HSE predicts that monoclinic Al₂Se₃S₂ (#8) (+2% uniaxial strain along [010], other dimensions held) has a calculated band-gap energy of 2.76 eV. r²SCAN predicts that rhombohedral lead titanium oxide (PbTiO₃) (#167) has a calculated band-gap energy of 1.91 eV. HSE gives trigonal TaNbRu₄ (#164) a calculated band-gap energy of 0.00 eV. LDA predicts that orthorhombic bismuth orthovanadate (BiVO₄) (#63) has a calculated band-gap energy of 1.97 eV. MS1 predicts that rhombohedral In₆GaP₂Sb₅ (#160) has a calculated band-gap energy of 0.00 eV. LDA gives monoclinic SnSiSSe₃ (#11) (on the lattice of SnGeSSe3) a calculated band-gap energy of 0.58 eV. HISS gives hexagonal Mo₃GaC₂ (#194) a calculated band-gap energy of 0.00 eV. HSE gives rhombohedral ZrSn₃S₇Se (#160) a calculated band-gap energy of 1.43 eV. HSEsol gives NiCN2 (Cmcm) a calculated band-gap energy of 2.99 eV. HSE gives cubic tricopper silicide (Cu₃Si) (#225) (on the lattice of Fe3Si) a calculated band-gap energy of 0.00 eV. GGA-PBEsol gives hexagonal Ti₆Al₃C₂N (#182) (+1.5% biaxial strain in the (0001) plane, other dimensions held) a calculated band-gap energy of 0.00 eV. rVV10 predicts that monoclinic C₆H₆IP (#11) (at 1 GPa) has a calculated band-gap energy of 2.25 eV. Measurements on unstrained Hf2Ge (I4/mcm) find a band gap of 0 eV (metallic, no gap). HSE gives tetragonal Hf₂Ge (#140) (+3% uniaxial strain along [110], other dimensions held) a calculated band-gap energy of 0.00 eV. Experimentally, NaYbO2 (R-3m) has a band gap of 4.5 eV (optical absorption). DD-RSH-CAM gives rhombohedral NaYbO₂ (#166) (remark: 4f levels left out) a calculated band-gap energy of 7.49 eV. HSE gives tetragonal ScPtAg₂ (#123) a calculated band-gap energy of 0.00 eV. HSE06+D3(BJ) gives C7H13ClN2O5 (P21/c) a calculated band-gap energy of 6.16 eV. CAM-B3LYP gives orthorhombic Pb₃SnSe₃Te (#38) (-3% biaxial strain in the (001) plane) (remark: doubtful: the run may have ended in a false, metastable or unconverged electronic or spin state) a calculated band-gap energy of 0.87 eV. HSE gives monoclinic Ag₂ZnSnS₃Te (#8) (Cm order with 67% unlike pairs) a calculated band-gap energy of 0.74 eV. HSE gives monoclinic MnGe₂ (#12) a calculated band-gap energy of 0.00 eV. In experiments on unstrained Cs2AgBiCl6 (cubic double perovskite, Fm-3m), the band gap is 2.77 eV (powder, optical absorption). HSE gives elpasolite cesium silver bismuth chloride (-0.75% biaxial strain in the (001) plane) a calculated band-gap energy of 2.88 eV. B3LYP gives rhombohedral CuSbSeTe (#166) a calculated band-gap energy of 1.26 eV. GGA-PBEsol gives In3PAsSb (P3m1) a calculated band-gap energy of 0.00 eV. sX-LDA predicts that tetragonal Li₂RaSiSe₄ (#121) (on the lattice of Li2RaGeSe4) has a calculated band-gap energy of 2.49 eV. GW (G₀W₀@r2SCAN) predicts that monoclinic Pb₇SnS₆Se₂ (#12) has a calculated band-gap energy of 0.52 eV. rVV10 predicts that trigonal NbRe₂Se₂Te₄ (#156) has a calculated band-gap energy of 0.00 eV. r2SCAN-L predicts that trigonal PdNi₂Au₂In (#156) has a calculated band-gap energy of 0.00 eV. GGA-PBEsol predicts that tetragonal HfPdAg (#107) (+1% uniaxial strain along [110]) has a calculated band-gap energy of 0.00 eV. HSE gives monoclinic Mg₄ZnSeTe₄ (#8) a calculated band-gap energy of 2.94 eV. evGW@r2SCAN gives rhombohedral SiBiSe₃ (#148) a calculated band-gap energy of 1.75 eV. HSE gives monoclinic CdCl₃ (#5) a calculated band-gap energy of 4.14 eV. rev-vdW-DF2 gives a nanosheet of NbReSe₄ a calculated band-gap energy of 1.20 eV. PBEsol+SOC gives hexagonal SmCo₃B₂ (#191) (-3.6% uniaxial strain along [0001]) a calculated band-gap energy of 0.00 eV.